Simulation summary

formula  symmetry  system  functional  remark  result  observed
Mn$_2$GaB$_6$  #166  -  PBEsol  -  bulk elastic modulus 208 GPa  -
ZrPd$_2$O$_6$  #162  -  PBEsol  -  Θ$_D$ (elastic) 544.7 K  -
RbRhS$_2$  #166  -  r²SCAN  -  direction-averaged hole mass m$_h$ (harmonic mean) 1.159 m0  -
Ba4N2HCl  R-3m  -  optB86b-vdW  -  calculated E$_g$ (direct) 1.145 eV  -
Sr$_3$SiO$_5$  #215  -  GW (G0W0@HSE06)  -  calculated E$_g$ (direct) 5.323 eV  -
SrCaNI  #164  -  MACE-MPA-0+D3(BJ) (machine-learned potential)  without LO-TO splitting  maximum zone-center phonon frequency (no LO-TO splitting) 374 cm⁻¹  -
beta-ErH2  Fm-3m, cubic  +2% isotropic strain within the (110) plane  PBEsol+SOC  -  DOS within ~0.2 eV of E$_F$ 2.234 states/eV per atom; highest spin magnetic moment among all atomic sites 2.376 Bohr magnetons; largest magnitude of the atomic orbital moment μ$_L$ 3.061 Bohr magnetons  unstrained ErH2 (Fm-3m): ordered moment 2.75 μB (powder, for Er, 166Er Mössbauer hyperfine field)
SrAu6F8  R-3  -  HSE06  -  calculated E$_g$ (direct) 0.882 eV  -